{"compound": "TiCd", "space_group": "P4/nmm", "method": "BLYP", "calculated energy band gap [eV]": 0.0}
{"compound": "CoIrNiPtCu6", "space_group": "P1", "system": "2 + 2 superlattice", "method": "HSE06", "calculated energy band gap [eV]": 0.0}
{"compound": "LaZrP₂", "space_group": "R3̄m", "method": "PBEsol", "calculated energy band gap [eV]": 0.0}
{"compound": "3R-AgScO₂", "method": "HISS", "calculated energy band gap [eV]": 4.3, "experiment": "optical gap 3.8 eV (powder, diffuse reflectance)"}
{"compound": "Y₂CuAgO₄", "space_group": "P6̄m2", "system": "(1,1) superlattice", "method": "DD-r2SCANH", "calculated energy band gap [eV]": 3.9}
{"compound": "Ti2Co2Ni2GaAl", "space_group": "P-4m2", "method": "PBEsol", "calculated energy band gap [eV]": 0.0}
{"compound": "ordered AlSb₀.₅As₀.₅", "space_group": "P3̄m1", "system": "(2,2) superlattice", "method": "HSE06", "calculated energy band gap [eV]": 0.0}
{"compound": "LaYCd₆", "space_group": "P4/nmm", "system": "(2,2) superlattice", "method": "HSE06", "calculated energy band gap [eV]": 0.0}
{"compound": "HfW₂N", "space_group": "P4/nmm", "method": "TM", "calculated energy band gap [eV]": 0.0}
{"compound": "ordered Si₀.₅Sn₀.₂₅Ge₀.₂₅", "space_group": "P4̄m2", "system": "(1,1) superlattice", "method": "AM05", "calculated energy band gap [eV]": 0.2}
{"compound": "Fe₂CuCo₂NiGa₂", "space_group": "P4̄m2", "method": "rev-vdW-DF2", "calculated energy band gap [eV]": 0.0}
{"compound": "PbTiS₃", "space_group": "Pm3̄m", "method": "PBEsol", "calculated energy band gap [eV]": 0.0}